Computed values

Experimentally, GaP (F-43m) has a volume of 20.24 Å³/atom (diffraction).
Q: What does GFN1-xTB (tight binding) give for wurtzite gallium monophosphide?
A: The average volume per atom is 22.5 Å³/atom.

Q: What does HSE06+D3(BJ) give for the neutral $\mathrm{Ge_{i}}$ defect in hexagonal SnGe$_{2}$ (tin germanide) (space group #187) (calculated in a cell of 36 atoms) (remark: doubtful)?
A: The net spin magnetization integrated over the cell is 0.482 μB and the maximum local spin moment is 0.033 μB.